First-principles data

- GaAl2N3 (Cc, No. 9): GW (G₀W₀@HSE06) optical reflectivity at a wavelength of 589 nm 11.71 %, n(589 nm) 2.040, k at 589 nm 0.000, n(193 nm) 2.489, k at 193 nm 0.180; vs experimental value: GaAl2N3 (alloy, P63mc): refractive index = 2.174 (film, in the basal plane, prism coupling at 632.8 nm)